Simulation summary

crystal; space group; method; remark; result; experiment
GdFeO3; Pnma; rev-vdW-DF2, under hydrostatic pressure; -; bulk modulus 174 GPa; bulk modulus 182.9 GPa (orthorhombic perovskite, single crystal, high-pressure single-crystal X-ray diffraction)
monazite LaPO₄; -; rVV10; -; formation energy -3.17 eV/atom; formation enthalpy -1994 kJ/mol (powder, 298 K, oxide melt solution calorimetry)
tetragonal cerium boride CeB₄; P4/mbm; r2SCAN+rVV10; -; "lattice constant a 7.166 Å; lattice constant c 4.068 Å"; a = 7.202, c = 4.093 Å (tetragonal)
orthorhombic RbPSe₆; Pca2₁; PBEsol; -; formation energy -0.33 eV/atom; -
brownmillerite Fe₂Ca₂O₅; -; PBE0; -; calculated band gap 4.05 eV; -
LiAlO2; P41212; HSEsol; -; formation energy -2.88 eV/atom; formation enthalpy -1190 kJ/mol (298 K, Kubaschewski's thermochemical tables)
1T-VSe2; P-3m1; BLYP; it relaxed far from the starting structure; spin moment of V 1.12 μB; -
cubic NbN; -; HSE06; -; formation energy -1.04 eV/atom; NbN (phase not stated): formation enthalpy -59 kcal/mol, or -1.28 eV/atom (298 K)
monoclinic MnPS₃; C2/m; B3LYP; it relaxed far from the starting structure; "lattice constant a 6.192 Å; lattice constant b 10.724 Å; lattice constant c 11.125 Å; cell angle β 103.41 degrees"; a = 6.077, b = 10.524, c = 6.796 Å (on the paper's own axes)
VOCl; Pmmn; r2SCAN+rVV10; -; spin moment of V 1.48 μB; ordered moment 1.48 μB (orthorhombic, for V, 4 K)
tetragonal Mn₂B; I4/mcm; optB86b-vdW; -; "spin moment of Mn 0.95 μB; spin moment of B 0.00 μB"; -
orthorhombic AlOCl; Pmmn; r2SCAN; -; volume 15.3 Å³/atom; volume 16.71 Å³/atom (diffraction)